Computed values

1. PbTiO₃ (PTO) [P2₁/m]: PBEsol V/N 15.2 Å³ per atom [experiment: PbTiO3 (P4mm): volume 12.66 Å³/atom (90 K, diffraction)]
2. Nowotny–Juza lithium zinc phosphide, at 9 GPa: PBEsol on HSE06 bands+SOC one-third of the trace of the electron mobility tensor at room temperature 389.6 cm²/(V s), isotropically averaged hole mobility (T = 300 K) 259.4 cm²/(V s) [experiment: LiZnP (F-43m) at ambient pressure: electron mobility 5.7 cm²/(V s), hole mobility 25 cm²/(V s) (295 K, Hall mobility, van der Pauw Hall effect)]
3. silver gold sulfide (AgAuS₂) [C2/m]: PBEsol (remark: without LO-TO splitting) maximum zone-center phonon frequency (no LO-TO splitting) 321 cm⁻¹
4. magnesium scandium niobium oxide (Mg₂ScNbO₆) [R3]: r2SCAN (remark: doubtful) electron effective mass 2.18 m₀
5. intermetallic Sc₄ZrCu [P4/mmm]: PBEsol resistivity–mean free path product in the basal plane 12.56 10⁻¹⁶ Ω m², ρλ along the c-axis 18.28 10⁻¹⁶ Ω m², isotropic Poisson ratio (VRH) 0.275, longitudinal sound velocity vl (polycrystalline) 5.187 km/s, S-wave velocity of the polycrystalline material 2.891 km/s, θD from the mean sound velocity 346.7 K
6. Rb2PtSe2 [Immm]: r2SCAN V/N 29.5 Å³ per atom
7. MgZr₃Pt₂AgAl₂ [Amm2]: HSEsol V/N 18.0 Å³ per atom
8. bcc sodium: MACE-MPA-0 (machine-learned potential) V/N 36.6 Å³ per atom [experiment: volume 39.49 Å³/atom (293 K, diffraction)]
9. Al₄GaN₄As [Imm2]: HSE06 calculated energy gap 0.00 eV
10. Ba3HfZrSnO9 [P3m1]: mBJ calculated energy gap 5.12 eV
11. sodium copper silver chloride (Na₂CuAg₃Cl₆) [C2]: PBEsol Hill-averaged shear modulus GH 3.02 GPa, aggregate Young's modulus Y (VRH) 8.65 GPa, highest Γ-point phonon frequency of the simulation cell 242.3 cm⁻¹, isotropic Poisson ratio (VRH) 0.433, longitudinal sound velocity vl (polycrystalline) 2.674 km/s, S-wave velocity of the polycrystalline material 0.919 km/s
12. B2 TiRu [Pm-3m]: PET-OMat-S (machine-learned potential) V/N 14.6 Å³ per atom [experiment: volume 14.42 Å³/atom (diffraction)]
13. CuZn2AlS4 [I-42m]: PET-MAD-S 1.6 (machine-learned potential) V/N 19.0 Å³ per atom
14. Mg2Zn2S3Te [R3m]: PBEsol (remark: without LO-TO splitting) maximum zone-center phonon frequency (no LO-TO splitting) 390 cm⁻¹
15. indium aluminum nitride (In₂Al₃N₅) [R3m], +2% biaxial strain in the (0001) plane: PBEsol V/N 12.8 Å³ per atom
16. L21 CrCo₂Al, +2% biaxial strain in the (001) plane: optB88-vdW density of electronic states g(E) within roughly 0.2 eV on either side of the Fermi level 1.030 states/eV per atom, Fermi-surface average of vF 1.217 10⁵ m/s, spin polarization ratio near the Fermi energy 98.97 %, maximum site-projected spin moment 1.577 μ_B, elastic strain energy 5.730 meV per atom, ⟨σ∥⟩ (tension positive) 3.842 GPa
17. intermetallic La₆Zn₄AlGa [I4/mmm]: r2SCAN density of electronic states g(E) within roughly 0.4 eV on either side of the Fermi level 0.870 states/eV per atom, highest Γ-point phonon frequency of the simulation cell 210.7 cm⁻¹, mixing energy relative to La₃Zn₂Ga and La₃Zn₂Al in the P4/mmm structure 2.363 meV per atom
18. CdZn3Se4 [R3m]: PET-MAD-S 1.6 (machine-learned potential) V/N 24.2 Å³ per atom
19. cobalt aluminum germanide (Co₄Al₃Ge) [Pmmm]: rVV10 density of electronic states g(E) within roughly 0.4 eV on either side of the Fermi level 0.495 states/eV per atom, spin polarization ratio near the Fermi energy 32.93 %, maximum site-projected spin moment 0.479 μ_B
20. rock-salt lanthanum monoxide [Fm3̄m], +3% biaxial strain in the (001) plane, other dimensions held: rVV10 density of electronic states g(E) within roughly 0.2 eV on either side of the Fermi level 0.591 states/eV per atom, Fermi-surface average of vF 6.145 10⁵ m/s, elastic strain energy 26.56 meV per atom, ⟨σ∥⟩ (tension positive) 7.625 GPa
21. Pb₇Se₅Te₂ [R3̄m]: WC calculated energy gap 0.37 eV
22. BN [F-43m], -1% biaxial strain in the (111) plane: PBEsol V/N 5.8 Å³ per atom [experiment: unstrained BN (F-43m): volume 5.91 Å³/atom (diffraction)]
23. CdAl2Se3Te [P1]: HSE06 calculated energy gap 2.70 eV
24. platinum nickel germanide (PtNi₂Ge₃) [P4/mmm]: HSE06 V/N 13.6 Å³ per atom
25. silver indium aluminum telluride (AgIn₄AlTe₈) [P4̄2m]: PBEsol Hill-averaged shear modulus GH 13.93 GPa, aggregate Young's modulus Y (VRH) 35.71 GPa, elastic stiffness constant C11 40.28 GPa, elastic stiffness constant C12 22.21 GPa, elastic stiffness constant C13 20.89 GPa
26. beta-indium monoselenide, -1% uniaxial strain along [11-20]: LDA elastic strain energy 0.554 meV per atom, uniaxial normal stress (compression negative) -0.623 GPa
27. In₅AlAs₂Sb₄ [P3m1], -2% biaxial strain in the (0001) plane: r2SCAN lowest ω_opt(Γ) (< 0 if imaginary) 24.13 cm⁻¹
28. WSSe [C2/m]: r2SCAN+SOC calculated energy gap 0.00 eV [experiment: WSSe (P3m1): optical gap 1.9 eV (film, 1 layer, 0 K, photoluminescence)]
29. hafnium zirconium ruthenium phosphide (HfZrRu₂P₂) [P4̄m2]: PBEsol lowest ω_opt(Γ) (< 0 if imaginary) 56.31 cm⁻¹
30. Rb₂TiF₄Cl₂ [C2/m]: mBEEF V/N 21.9 Å³ per atom
31. Ba3PdAs4 [Immm]: PBEsol bulk elastic modulus 50 GPa
32. intermetallic Ti₂Ag [I4/mmm]: AM05 calculated energy gap 0.00 eV